Q: What does DFT-LDA give for a substitutional selenium impurity at the carbon site in CV2 [P-3m1, no. 164] (site fraction 1/9)?
A: The DOS within ~0.4 eV of E_F is 0.715 states/eV per atom.

Task: estimate the HSE result for a (110) thin film of AuBiSr2 (~8 Å thick, outermost Bi replaced by As).
Answer: EA 2.60 eV

Task: estimate the r²SCAN+SOC result for the (11-20) surface of Ca4La [R-3m, no. 166] (7.6 Å thick film).
Answer: DOS within ~0.2 eV of E_F 1.228 states/eV per atom

Q: What does TASK give for Pb7STe6 [C2/m, no. 12]?
A: The computed widest band gap in the vicinity of the Fermi level is 1.551 eV and the computed HOMO-LUMO gap is 1.551 eV.

Q: What does GGA-PBEsol give for the (10-10) surface of CrFe3Nb2 [P6_3/mmc, no. 194] (4.2 Å thick film)?
A: The γ_surf is 3.24 J m-2.

Task: estimate the HISS result for the (100) surface of Mg2Cd3S3Se2 [Imm2] (4.2 Å film).
Answer: EA 3.19 eV

Task: estimate the GGA-PBEsol result for HfO8SnZr2 [P-42m, no. 111].
Answer: effective mass of electrons 0.84 m_0

Task: estimate the GGA-PBEsol result for Au substituting for Pt in BaSrPt [F-43m] (1 in 8) (remark: doubtful).
Answer: ΔE_sub 0.36 eV

Q: What does r²SCAN+D3(BJ) give for a substitutional nitrogen impurity at the oxygen site in BeCdO2 [I-42d, no. 122] (12.5% N doping)?
A: The total spin magnetic moment of the cell is 1 μ_B and the largest on-site spin moment is 0.536 μ_B.

Q: What does r²SCAN give for a (010) thin film of BiFrNa2 (roughly 8 angstroms thick, using the ordered phase's crystallographic axes)?
A: The valence band maximum below the vacuum level is 2.73 eV.

Task: estimate the GGA-PBEsol result for Ni3AsS [Pmc21] (remark: without LO-TO splitting).
Answer: highest Γ-point phonon frequency 410 cm⁻¹

Task: estimate the MACE-MPA-0 (machine-learned potential) result for the (100) surface of La2Ir2Ni [Immm] (8.5 Å film).
Answer: γ_surf 1.14 J m-2

Q: What does r²SCAN give for bismuth sulfide (Bi2S3) [R-3c, no. 167]?
A: The atomic volume is 27.8 A^3/atom.
Experimentally, Bi2S3 (Pnma) has a volume of 24.91 Å³/atom (diffraction).

Q: What does r²SCAN give for the (110) surface of IrNiSi [F-43m, no. 216] (11.5 Å thick film)?
A: The γ_surf is 2.24 J m-2.

Q: What does HSE give for CaPdNiP2 [I-4m2]?
A: The DOS within ~0.2 eV of E_F is 0.316 states/eV per atom.

Q: What does r²SCAN give for the (001) surface of In2LaRh [Cmcm, no. 63] (7.9 Å thick film)?
A: The nearest-neighbor distance averaged over all atoms is 2.705 Å, the z_max − z_min of the slab's atomic positions is 6.920 Å and the shortest interatomic contact is 2.630 Å.

Q: What does r²SCAN give for CdHgSSe [Cm, no. 8]?
A: The enthalpy of formation is -0.48 eV atom⁻¹.

Q: What does SevenNet-l3i5+D3(BJ) (machine-learned potential) give for a neutral indium vacancy (4-fold site) in AsGa4In2N5 [P3, no. 143] (supercell size: 36 atoms, reference: pure elements)?
A: The formation energy is 2.83 eV.

Q: What does HSE give for the (110) surface of Al5TaTi4 [P4/mmm, no. 123] (7.9 Å thick film)?
A: The electron work function is 4.11 eV.

Q: What does HSE06+D3 give for In4Se3S [P2/m]?
A: The atomic volume is 29.5 A^3/atom.

Task: estimate the HSE result for delafossite CuGaO2 [R-3m].
Answer: computed widest band gap in the vicinity of the Fermi level 2.472 eV and computed HOMO-LUMO gap 2.472 eV
Experiment gives it a band gap of 2.55 eV (powder, optical absorption).

Task: estimate the optB88-vdW result for the (110) surface of Ag4Se5Te [I4/m, no. 87] (6.2 Å thick film).
Answer: computed band gap 0.00 eV

Q: What does DFT-LDA give for the (0001) surface of Mg3Sc3Y [P6_3/m, no. 176] (7.8 Å thick film)?
A: The electron work function is 3.76 eV.

Task: estimate the r²SCAN result for the (11-20) surface of BeTe2Zn [P3m1, no. 156] (4.1 Å thick film).
Answer: valence band maximum below the vacuum level 6.04 eV

Q: What does HSE give for a neutral selenium vacancy in O2Rb5RhSe [P4/mmm, no. 123] (36 atoms per supercell)?
A: The computed widest band gap in the vicinity of the Fermi level is 1.600 eV, the computed HOMO-LUMO gap is 0.564 eV, the total spin magnetic moment of the cell is 8 μ_B and the largest on-site spin moment is 1.474 μ_B.

Task: estimate the GGA-PBEsol result for CoPt2Al4 [R-3m].
Answer: C33 283.3 GPa, C44 82.03 GPa, Hill-averaged Poisson ratio 0.286, polycrystalline longitudinal elastic wave velocity v_l 5.587 km s⁻¹, aggregate shear-wave velocity V_S 3.058 km s⁻¹ and elastic Debye temperature θ_D 416.3 K

Q: What does GGA-PBEsol give for the (100) surface of BLiMgN2 [I-4m2, no. 119] (11.3 Å thick film)?
A: The γ_surf is 0.73 J m-2.

Task: estimate the GGA-PBEsol result for a neutral S vacancy (site 3 of 3) in Gd3CoAlS7 [P63] (24-atom cell).
Answer: total spin magnetic moment of the cell 44 μ_B and largest on-site spin moment 6.907 μ_B

Task: estimate the r²SCAN result for MgIrNiGa [F-43m].
Answer: a-axis length 5.988 Å

Task: estimate the HSE06+D3(BJ) result for Re2S3Se [P-1, no. 2].
Answer: computed minimum vertical band gap 1.695 eV and reciprocal of the direction-averaged inverse hole effective mass 1.189 m_0

Q: What does GGA-PBEsol give for the (001) surface of CaCoGa4 [Pmma, no. 51] (6.8 Å thick film)?
A: The computed band gap is 0.00 eV.

Q: What does BEEF-vdW give for the (001) surface of Fe4Sn6Y [I-42m, no. 121] (14.1 Å thick film)?
A: The DOS within ~0.2 eV of E_F is 0.712 states/eV per atom, the spin polarization P close to the Fermi level is -24.41 % and the largest on-site spin moment is 2.437 μ_B.